DFT results

HgZn4S5 (I-4), +1.6% biaxial strain in the (001) plane, other dimensions held; GGA-PBEsol (remark: doubtful); εs 11.3
KNaCdSiS2Se2 (P1); r²SCAN; εs 11.7
Sc5AgSe8 (F-43m); GGA-PBEsol (remark: doubtful); εs 16.4
NaCuC2 (P4/mmm), +2% biaxial strain in the (110) plane; r²SCAN (remark: doubtful); εs 6.3
Rb2Na2SeTe (P4mm); GGA-PBEsol; εs 8.9
Sr2La2O2Te3 (C2/m); r²SCAN; εs 16.2
Mg2Cd2ZnS5 (Imm2); GGA-PBEsol; εs 8.3
LiHfIrSi (F-43m); GGA-PBEsol; εs 26.5
scrutinyite-type SnO2, +2.4% biaxial strain in the (001) plane, other dimensions held; r²SCAN; εs 12.5 [measured: unstrained SnO2 (P42/mnm): static permittivity = 9 (ceramic)]
Sc2Se3 (C2/m); GGA-PBEsol (remark: doubtful); εs 25.7
HfSi2GeO8 (Cmm2), at 4.5 GPa; r²SCAN; εs 30.7
Ba2Mg2O2SeTe (P3m1); r²SCAN; εs 9.6
ferroelectric LiNbO3 (R3c), +1.2% shear strain between [0001] and [1-100]; r²SCAN; εs 34.3 [measured: unstrained LiNbO3 (R3c): static permittivity = 28 (single crystal, along polar axis)]
BeZn3Te4 (I-42m), +1% biaxial strain in the (001) plane; GGA-PBEsol; εs 10.9
AlGaSb2O8 (P2), +1% biaxial strain in the (001) plane; GGA-PBEsol; εs 13.0
anatase TiO2; r2SCAN+D3(BJ)-ATM (remark: doubtful: the differences between the cells may be largely numerical noise or rounding); εs 45.3 [measured: static permittivity = 31 (anatase, 298 K, at 1 MHz)]
YSbS3 (P2_1/m); r²SCAN (remark: doubtful); εs 27.1
Mg2CdZnSe4 (Cm); r²SCAN; εs 8.1
Hf3SnO8 (I-42m), +1.2% biaxial strain in the (001) plane; r2SCAN+D3(BJ)-ATM; εs 117.3 [measured: unstrained Hf3SnO8 (alloy, Pbcn): static permittivity = 13 (dielectric measurement)]
Ba2BeN2 (I4/mmm), +0.75% uniaxial strain along [100]; r²SCAN (remark: doubtful); εs 36.1
RaSrPd2O6 (P3m1); GGA-PBEsol; εs 16.1
ScInN2 (P3m1); GGA-PBEsol; εs 13.1
BaSrCaTeO6 (Cm); GGA-PBEsol; εs 21.3
CaV2O6 (C2/m), +1% uniaxial strain along [001]; r²SCAN; εs 11.1 [measured: unstrained CaV2O6 (C2/m): static permittivity = 10.2 (ceramic, microwave frequency)]